Calculated properties

MgTaRuIr (F-43m) was studied in vdW-DF3-opt2, where its volume per atom equals 15.1 Å3/atom.

Co (cobalt metal) (No. 225) was studied in PET-OMat-S (machine-learned potential), where its volume per atom equals 10.9 Å3/atom. When it is measured, the volume is 11.13 Å³/atom (diffraction).

Nb3V5Pt (Imm2) was studied in r2SCAN, where its volume per atom equals 15.1 Å3/atom.

Ti$_{4}$O$_{5}$ (No. 87) ((100) biaxial strain, ε = -2%) was studied in GFN1-xTB (tight binding), where its volume per atom equals 10.7 Å3/atom.